Computed values

r²SCAN gives a neutral Zr vacancy (next to 6 Mg and 6 Zr) in Mg4Zr5 (I4/mmm) (27-atom cell) an average outward relaxation of the first-neighbor shell around the defect of 0.008 Å and a largest displacement of a host atom of 0.146 Å.

vdW-DF-C09 predicts that the Co-Pt-Ni compound Co₄PtNi₁₅ (#123) (remark: doubtful: it includes the strain energy of another functional's geometry) has an E_f of 0.0 eV/atom.

rVV10 gives a scandium-on-tantalum substitution (Sc_Ta) (site 2 of 2) in Ta₂NbWS₈ (tantalum niobium tungsten sulfide) (#156) (substituted fraction x = 1/6) a density of states within about 0.4 eV of the Fermi energy of 0.481 states/eV per atom.

HSE predicts that a (110) slab of Ca-La-Cu-Ga compound CaLaCuGa (#216) (film 10.2 angstroms in thickness) (remark: doubtful: it includes the strain energy of another functional's geometry) has a γ_surf of 0.8 J m-2.

r²SCAN gives a hydrogen-on-oxygen substitution (H_O) in La₃BiO (lanthanum bismuth oxide) (#166) (substituted fraction x = 1/9) a density of states within about 0.4 eV of the Fermi energy of 1.014 states/eV per atom.

r2SCAN+rVV10 predicts that B20 nickel monosilicide (#198) (remark: doubtful: it includes the strain energy of another functional's geometry) has an E_f of -0.4 eV/atom. In experiments on NiSi (Pnma), the formation enthalpy is -86.3 kJ/mol, or -0.447 eV/atom.

HSE predicts that a (112̄0) slab of UCu₂P₂ (uranium copper phosphide) (#164) (film 3.8 angstroms in thickness) has a largest single-site spin moment (m_max) of 1.887 Bohr magnetons.

DFT-LDA predicts that the Zr-Cu-Ga compound ZrCu₂Ga (#194) (remark: doubtful: it includes the strain energy of another functional's geometry) has an E_f of -0.4 eV/atom.